Calculated properties

According to rev-vdW-DF2, Ag3As in Pmm2 (+2% biaxial strain in the (001) plane, other dimensions held) has an electronic DOS in a window of about ±0.2 eV centered on the Fermi energy of 0.319 states/eV per atom, a ⟨v<sub>F</sub>⟩ of 6.989 10⁵ m/s, an elastic strain energy of 8.460 meV atom⁻¹ and a mean in-plane stress σ<sub>∥</sub> (positive = tensile) of 3.512 GPa.

According to LDA, ZrTiCo2Sb2 in P-4m2 has a heat of formation of -0.73 eV per atom.

At the r²SCAN level, Ni<sub>4</sub>B<sub>3</sub> in Pnma (-3% equibiaxial strain in (001), other strain components zero) shows a calculated band gap E<sub>g</sub> of 0.00 eV.

According to PET-OMat-S (machine-learned potential), W<sub>3</sub>CoSi<sub>8</sub> in Immm has a min. optical phonon freq. at Γ (imag. as negative) of -57.60 cm-1.

According to HSE, InScAl2N4 in P3m1 has a calculated band gap E<sub>g</sub> of 2.68 eV.

According to AM05, Ba<sub>2</sub>SbTaO<sub>6</sub> in P4/mmm has an electronic DOS in a window of about ±0.2 eV centered on the Fermi energy of 0.108 states/eV per atom.

According to RPBE, ScRe<sub>6</sub>Ge<sub>6</sub> in P6/mmm (remark: doubtful: it includes the strain energy of another functional's geometry) has a heat of formation of 0.15 eV per atom.

Experiment gives unstrained P2Se5 (P21/c) a volume of 26.97 Å³/atom (295 K, diffraction). At the GGA-PBEsol level, P<sub>2</sub>Se<sub>5</sub> in Fdd2 (ε<sub>biax</sub> = -2.4% in the (100) plane) shows a volume per atom of 26.8 Å³ per atom.

According to optB86b-vdW, WP<sub>2</sub> in Pa-3 (remark: doubtful: it includes the strain energy of another functional's geometry) has a total energy with respect to the C2/m structure of 767.6 meV atom⁻¹.

According to GW (G0W0 from PBEsol), InAlPAs in Pmm2 (ε<sub>biax</sub> = -4.5% in the (001) plane) has a calculated band gap E<sub>g</sub> of 1.24 eV.

At the LDA level, a two-dimensional crystal of Si<sub>3</sub>H (under an in-plane biaxial strain of +1%) shows a min. optical phonon freq. at Γ (imag. as negative) of 68.12 cm-1.

According to r²SCAN, Ta<sub>2</sub>TiC<sub>3</sub> in Immm has a cell parameter a of 3.130 Å, a lattice parameter b of 4.427 Å, a lattice constant c of 9.391 Å, a density of 11.38 g/cm³ and a mean nearest-neighbour distance of 2.200 Å.

According to HSE06@PBE, Al2PAs in Pm (+1.6% uniaxial strain along [010], other dimensions held) has a calculated band gap E<sub>g</sub> of 2.02 eV.

According to GGA-PBEsol, PtNi<sub>2</sub> in I4/mmm has a density of 14.31 g/cm³, a mean nearest-neighbour distance of 2.492 Å, a cell parameter a of 2.643 Å, a lattice constant c of 10.38 Å and a ⟨d⟩ from the Pt site to its 12 NNs of 2.618 Å.

At the PBE+D3(BJ) level, Al<sub>4</sub>TeSe<sub>2</sub>S in P3m1 shows a volume per atom of 25.1 Å³ per atom.

According to r²SCAN, HfTi<sub>3</sub>O<sub>8</sub> in Cm (ε<sub>biax</sub> = -2% in the (100) plane) has a calculated band gap E<sub>g</sub> of 2.89 eV.